According to DFT-r2SCAN, CoMn(CO3)2 (No. 14) has a net magnetic moment of 0.00 μB per atom.
In the lab, Mn4N (Pm-3m) shows a density of 6.789 g/cm³ (X-ray density). According to DFT-PBE, antiperovskite Mn4N has a density of 7.32 g/cm³, an energy above competing phases of 11 meV/atom, a cohesive energy of 4.34 eV/atom and a states at Fermi level of 0.58 per eV per atom.
At the DFT-r2SCAN level, KEuW2O6 (Fm-3m) shows a volume of 12.3 Å³ per atom.
When Ca3(PO4)2 (R-3m) is measured, the volume is 11.42 Å³/atom (diffraction). According to DFT-r2SCAN, tuite (Ca3(PO4)2) has a volume of 11.4 Å³ per atom.
At the DFT-HSE06 level, Mn2SeS (I-42d) shows a formation energy of -1.14 eV per atom.
At the PBE0 level, Li3ScF6 (No. 165) shows a net magnetic moment of 0.00 μB per atom.
According to DFT-r2SCAN, LiMg2MnH6 (No. 225) has a net magnetic moment of 0.00 μB per atom.
At the DFT-r2SCAN level, Hg2PdPtTe4 (No. 164) shows a formation energy of -0.24 eV per atom.
According to r²SCAN+rVV10, LuCuTe2 (No. 160) has a formation energy of -0.97 eV per atom.
At the DD-r²SCANH with spin-orbit coupling level, Cs2GeI2Cl4 (I4/mmm) shows an excess of the least direct gap over the band gap by DD-r2SCANH of 0.00 eV.
At the DFT-r2SCAN level, LaAlGe (No. 63) shows a net magnetic moment of 0.00 μB per atom.
At the DFT-HSE06 level, NaAl(PO4)F (No. 15) shows a calculated band gap of 7.78 eV.
According to DFT-r2SCAN, SrInGaO4 (No. 62) has an electronic permittivity by r2SCAN of 3.40.
According to r²SCAN+U, Rb2CoPdF6 (C2/m) has a calculated least direct gap of 1.38 eV.
According to DFT-PBE, Cr2BPS6 (No. 11) has a volume of 20.6 Å³ per atom.
At the DFT-r2SCAN level, SnP7 (No. 147) shows a volume of 26.6 Å³ per atom.
At the DD-r²SCANH level, Li4NCl (No. 166) shows an excess of the least direct gap over the band gap by DD-r2SCANH of 0.23 eV.
According to r²SCAN+rVV10, K3BeH5 (No. 140) has a volume of 15.5 Å³ per atom.
According to DFT-r2SCAN, Ba3GeSi2O9 (Cm) has a volume of 17.4 Å³ per atom.
At the DFT-PBE level, Li2BaSi2 (No. 139) shows a net magnetic moment of 0.00 μB per atom.
At the diffusion Monte Carlo on cohesion (with LDA's fixed nodes) level, brownmillerite Ca2Al2O5 shows a cohesive energy by diffusion Monte Carlo of 6.08 eV per atom.
At the DFT-r2SCAN level, Re2SiC2 (I4/mmm) shows a volume of 10.7 Å³ per atom.
Measurements on RbBiF6 (R-3) find a volume of 16.93 Å³/atom (diffraction). At the DFT-HSE06 level, RbBiF6 (No. 225) shows a volume of 27.9 Å³ per atom.
At the DFT-r2SCAN level, Ni2PtCl6 (No. 164) shows a density of 4.45 g/cm³ and a cohesive energy of 3.31 eV/atom.